At the vdW-DF-cx level, TaMn₂Ga (P4/mmm) shows a calculated band gap of 0.00 eV. At the hybrid DFT (HSE06) level, V (Im-3m) (+2.25% uniaxial strain along [111], other dimensions held) shows a density of states within about 0.2 eV of the Fermi level of 1.336 states/eV per atom, a mean Fermi velocity of 5.131 10⁵ m/s, an energy relative to the unstrained cell of 3.408 meV/atom and a uniaxial stress, positive in tension of 4.252 GPa. At the DFT (r2SCAN) level, FePO (P21/c) shows a net moment of 0.33 μB per atom. At the DFT (r2SCAN) level, P (Pm3̄m) shows a calculated band gap of 0.00 eV. Measurements on P (bulk phosphorene (black phosphorus)) find a band gap of 0.3 eV (298 K, bulk). At the optPBE-vdW level, CuAuInAlTe₄ (I4̄) (-0.8% biaxial strain in the (110) plane) shows a volume of 31.2 Å³ per atom. According to G0W0+BSE, C7H3F2N (P21/m) (at 6 GPa) has a binding energy of the lowest direct exciton of 1.097 eV, an energy of the lowest bright exciton of 4.079 eV and a refractive index at 589 nm with excitons of 1.852. At the DFT (r2SCAN) level, huanzalaite (MgWO₄) shows a volume of 10.9 Å³ per atom. As measured, it has a volume of 11.00 Å³/atom (diffraction). At the optB86b-vdW level, Ir₅NiCu₄ (P3m1) shows a density of states within about 0.2 eV of the Fermi level of 1.083 states/eV per atom. According to MACE-MPA-0 (machine-learned potential), TlPtSbO6 (P312) has a shear modulus (Hill average) of 44.29 GPa, a Young's modulus (Hill average) of 114.5 GPa, an elastic constant C11 of 208.1 GPa, an elastic constant C12 of 90.07 GPa, an elastic constant C13 of 51.48 GPa and an elastic constant C33 of 99.99 GPa. According to MACE-MPA-0 (machine-learned potential), TaNbMo2 (Pmmm) has a lowest optical phonon at the zone centre (negative if imaginary) of 141.8 cm⁻¹. At the SevenNet-l3i5+D3(BJ) (machine-learned potential) level, rhombohedral LaGaO₃ (R3̄c) (at 3 GPa) shows a volume of 11.7 Å³ per atom. In experiments on LaGaO3 (R-3c) at ambient pressure, the volume is 11.91 Å³/atom (diffraction). According to hybrid DFT (HSE06), Au₂InSeS₂ (Cc) (on the lattice of Cu2InSeS2) has a calculated band gap of 0.00 eV. At the DFT (r2SCAN) level, ordered Sr₀.₅Ca₀.₅P₂ (C2) (at 2 GPa) shows a calculated band gap of 0.00 eV. According to DFT (r2SCAN), TaWSe₅ (C2/c) has a mean distance from the Se site to its first shell of neighbours of 2.526 Å. According to GLLB-SC, Al₂Se₃ (Imm2) has a calculated smallest direct gap of 3.167 eV. Measurements on Al2Se3 (wurtzite, P63mc) find a band gap of 3.1 eV (298 K). At the optB88-vdW level, C₄H₉N₅ (C2/c) (-1.5% biaxial strain in the (001) plane) shows a calculated smallest direct gap of 4.921 eV.